Simulation summary

compound & space group & case & theory & remark & result & observed \\
\hline
Ag₂Au₂SeS & Pm & - & DFT (LDA) & doubtful: it includes the strain energy of another functional's geometry & energy of mixing ΔE_mix (reference states: AgAuS and AgAuSe, both in space group P21/m) 5.125 meV per atom & - \\
YPdZnSi₂ & I-4m2 & - & DFT-PBEsol & - & lowest optical-branch frequency at the BZ center (negative for an imaginary mode) 114.6 cm-1; phonon-induced electrical resistivity parallel to the basal plane at 300 K 11.37 μΩ-cm; phonon contribution to the c-axis resistivity at 300 K 13.35 μΩ-cm; e-ph coupling constant 0.189; electron mean free path λ (300 K) 17.66 nm & - \\
Ba2Ca2P2O & I4/mmm & - & AM05 & - & CBM effective mass 0.18 m₀ & - \\
Al₂Se₂Te & I4₁md & at a pressure of 4 GPa & DFT-r2SCAN & - & average volume per atom 25.7 Å³/atom & - \\
MoAl₅ & Amm2 & - & PBEsol+DMFT & - & largest paramagnetic-state d-shell local moment at long times 0.132 Bohr magnetons; largest unscreened (instantaneous) d-shell local moment 1.735 Bohr magnetons; m*/m_band 1.054 & - \\
GaAlN₂ & P4/mmm & -2% equibiaxial strain in (100) & rMS-RPBEl & - & elastic strain energy 14.39 meV per atom; mean in-plane normal stress in the tension-positive convention -13.20 GPa & - \\
FrBiBr₆ & R-3 & +2.25% equibiaxial strain in (11-20) & DFT-HSE06 & - & cell length c 9.819 Å; theoretical density 4.546 g cm⁻³; average nearest-neighbor distance ⟨d_NN⟩ 2.826 Å; shortest Bi–neighbor distance in the first coordination shell 2.660 Å; d_max from Bi to its first coordination shell 2.671 Å & - \\
SnPb₂SiO₈ & C2/m & - & DFT-r2SCAN & - & lowest optical-branch frequency at the BZ center (negative for an imaginary mode) 68.37 cm-1; directionally averaged lattice thermal conductivity κ_L at 300 K 10.83 W m⁻¹ K⁻¹; Tr(κ_L)/3 at 300 K with zero isotopic mass variance 10.88 W m⁻¹ K⁻¹ & - \\
NaAl2S3I & Cm & -2.25% biaxial strain in the (001) plane & mBEEF & doubtful: the cell may not be fully relaxed & average volume per atom 25.9 Å³/atom & - \\
Y₂Ge₂O₇ & C2/m & +2% equibiaxial strain in (001) & DFT-HSE06 & without LO-TO splitting & highest Γ-point phonon frequency 955 cm-1 & - \\
In₅AlP₆ & Pmm2 & - & DFT-PBEsol & - & average volume per atom 24.5 Å³/atom & - \\
L12 Ni3Fe & Pm-3m & +2.4% biaxial strain in the (001) plane, other dimensions held & EAM (force field) & - & lowest optical-branch frequency at the BZ center (negative for an imaginary mode) 176.0 cm-1 & - \\
PtRhSi & F-43m & - & DFT-r2SCAN & - & e-ph coupling constant 0.166; electron mean free path λ (300 K) 29.41 nm & - \\
MgZrIrGa & F-43m & - & EV93 & - & direction-averaged optical dielectric constant 19.39; isotropically averaged refractive index n(λ → ∞) 4.403; n_e − n_o 0.000 & - \\
Heusler TiFe2Sn & Fm-3m & +1.8% shear strain between [001] and [110] & DFT-PBEsol & - & lowest optical-branch frequency at the BZ center (negative for an imaginary mode) 233.3 cm-1 & - \\
Ga₂Al₂N₃As & Pmm2 & - & DFT-HSE06 & - & DOS near E_F (about ±0.2 eV) 0.053 states/eV per atom & - \\
Sn₂Ge₂STe₃ & R3m & - & PBE0 & - & calculated band-gap energy 1.05 eV & - \\
BaCaLi2P2 & P-3m1 & - & DFT-PBEsol & - & elastic stiffness c13 28.68 GPa; elastic stiffness c33 73.35 GPa; elastic stiffness c44 37.84 GPa; VRH Poisson's ratio 0.204; polycrystalline longitudinal sound velocity 5.398 km/s; transverse sound velocity v_t of the polycrystalline aggregate 3.293 km/s & - \\
BaVN₃ & Cmcm & - & DFT (LDA) & doubtful: it includes the strain energy of another functional's geometry & formation energy per atom -1.15 eV atom⁻¹ & - \\
NiRu₂Al₃ & P-3m1 & - & DFT-PBEsol & - & average volume per atom 12.7 Å³/atom & - \\
t-LaNbO₄ & - & -0.8% equibiaxial strain in (001) & r2SCAN+SOC & - & average volume per atom 14.0 Å³/atom & unstrained LaNbO4 (C2/c): volume = 13.85 Å³/atom (diffraction) \\
GaScIn₂N₄ & I4/mmm & at a pressure of 8 GPa & DFT-r2SCAN & - & average volume per atom 11.2 Å³/atom & - \\
HfNbC & R3m & - & DFT-HSE06 & - & average volume per atom 15.1 Å³/atom & - \\
Li₂Be₂PSb & P4mm & - & DFT-HSE06 & - & calculated band-gap energy 1.17 eV & - \\